- rhombohedral Zn2TiWO6 in R3: r2SCAN+U pressure coefficient of the band gap dE_g/dP -3.0 meV/GPa, calculated V(dE_g/dV) 0.63 eV, calculated V(∂Eg^dir/∂V) 0.57 eV, normalized volume derivative of the magnetic moment, (V/M)(dM/dV) 0.22, bulk modulus 214 GPa
- SD-Li2PO2N: r2SCAN pressure coefficient of the band gap dE_g/dP 83.8 meV/GPa, calculated V(dE_g/dV) -7.91 eV, calculated V(∂Eg^dir/∂V) -7.95 eV, bulk modulus 94.3 GPa
- rhombohedral Tl4HfTe4 in R-3: r2SCAN+rVV10 pressure coefficient of the band gap dE_g/dP -85.0 meV/GPa, calculated V(dE_g/dV) 2.34 eV, bulk modulus 27.6 GPa
- tetragonal BaMnS2 in P4/nmm: r2SCAN+rVV10 pressure coefficient of the band gap dE_g/dP -65.5 meV/GPa, calculated V(dE_g/dV) 3.50 eV, calculated V(∂Eg^dir/∂V) 3.50 eV, normalized volume derivative of the magnetic moment, (V/M)(dM/dV) 0.21, bulk modulus 53.3 GPa
- rhombohedral Rb2Nb6VCl18 in R-3: r2SCAN+U pressure coefficient of the band gap dE_g/dP -7.5 meV/GPa, calculated V(dE_g/dV) 0.22 eV, calculated V(∂Eg^dir/∂V) 0.10 eV, normalized volume derivative of the magnetic moment, (V/M)(dM/dV) -0.02, bulk modulus 29.0 GPa
- orthorhombic WOF3 in P212121: r2SCAN+U pressure coefficient of the band gap dE_g/dP -65.5 meV/GPa, calculated V(dE_g/dV) 2.21 eV, calculated V(∂Eg^dir/∂V) 2.21 eV, normalized volume derivative of the magnetic moment, (V/M)(dM/dV) -0.06, bulk modulus 33.8 GPa
- orthorhombic CuGaTeSe in I212121: r2SCAN+rVV10 pressure coefficient of the band gap dE_g/dP 53.6 meV/GPa, calculated V(dE_g/dV) -3.44 eV, calculated V(∂Eg^dir/∂V) -3.44 eV, bulk modulus 64.2 GPa
- BPS4 in I222: r2SCAN+rVV10 pressure coefficient of the band gap dE_g/dP -170 meV/GPa, calculated V(dE_g/dV) 2.25 eV, calculated V(∂Eg^dir/∂V) 2.12 eV, bulk modulus 13.2 GPa
- monoclinic CuZnP2O7 in C2: r2SCAN pressure coefficient of the band gap dE_g/dP -20.2 meV/GPa, calculated V(dE_g/dV) 2.20 eV, calculated V(∂Eg^dir/∂V) 2.44 eV, normalized volume derivative of the magnetic moment, (V/M)(dM/dV) 0.10, bulk modulus 109 GPa
- monoclinic LaCoB5O10 in P21/c: r2SCAN+U pressure coefficient of the band gap dE_g/dP -3.7 meV/GPa, calculated V(dE_g/dV) 0.58 eV, calculated V(∂Eg^dir/∂V) 0.50 eV, normalized volume derivative of the magnetic moment, (V/M)(dM/dV) -0.01, bulk modulus 157 GPa
- orthorhombic SnGe2TeSe2 in Cmc21: r2SCAN+rVV10 pressure coefficient of the band gap dE_g/dP -153 meV/GPa, calculated V(dE_g/dV) 4.36 eV, calculated V(∂Eg^dir/∂V) 3.54 eV, bulk modulus 28.6 GPa
- monoclinic NaWF6 in C2/m: r2SCAN+U pressure coefficient of the band gap dE_g/dP 67.5 meV/GPa, calculated V(dE_g/dV) -0.39 eV, calculated V(∂Eg^dir/∂V) -0.18 eV, normalized volume derivative of the magnetic moment, (V/M)(dM/dV) -0.01, bulk modulus 5.7 GPa
- MgTi2O5 in Cmcm: r2SCAN pressure coefficient of the band gap dE_g/dP -23.3 meV/GPa, calculated V(dE_g/dV) 2.27 eV, calculated V(∂Eg^dir/∂V) 2.30 eV, bulk modulus 97.5 GPa [experiment: bulk modulus = 158 GPa (karrooite, pseudobrookite type, disordered cations, isothermal, K' fixed at 4, high-pressure X-ray diffraction)]
- monoclinic NiGeSe3 in C2/m: r2SCAN+rVV10 pressure coefficient of the band gap dE_g/dP -109 meV/GPa, calculated V(dE_g/dV) 2.40 eV, calculated V(∂Eg^dir/∂V) 2.07 eV, bulk modulus 22.0 GPa
- monoclinic FeCr2O8(NO2) in C2/m: r2SCAN+U+rVV10 pressure coefficient of the band gap dE_g/dP 74.3 meV/GPa, calculated V(dE_g/dV) -1.84 eV, normalized volume derivative of the magnetic moment, (V/M)(dM/dV) 0.01, bulk modulus 24.8 GPa
- orthorhombic CrVO4 in Cmcm: r2SCAN+U pressure coefficient of the band gap dE_g/dP -11.1 meV/GPa, calculated V(dE_g/dV) 1.15 eV, calculated V(∂Eg^dir/∂V) 1.45 eV, normalized volume derivative of the magnetic moment, (V/M)(dM/dV) 0.19, bulk modulus 103 GPa [experiment: bulk modulus = 63 GPa (orthorhombic CrVO4-type (phase III), 300 K, high-pressure powder XRD); CrVO4 (phase II): pressure slope of the gap = 1.9 meV/GPa (optical absorption)]